DFT results

Calculations on Gd₂SnI₂ [P3̄m1, #164] with HSE yield a band gap by HSE06 of 0.22 eV.
With HSE, we obtain for Hf₂N₂IBr [P2₁/m, #11] a band gap by HSE06 of 2.21 eV.
As measured, CuScS2 (P3m1) has a band gap of 2.05 eV (powder, diffuse reflection spectroscopy). With HSE, we obtain for CuScS₂ [P3m1, #156] a band gap by HSE06 of 1.89 eV.
With HSE, we obtain for LuTeCl [C2/m, #12] a band gap by HSE06 of 2.31 eV.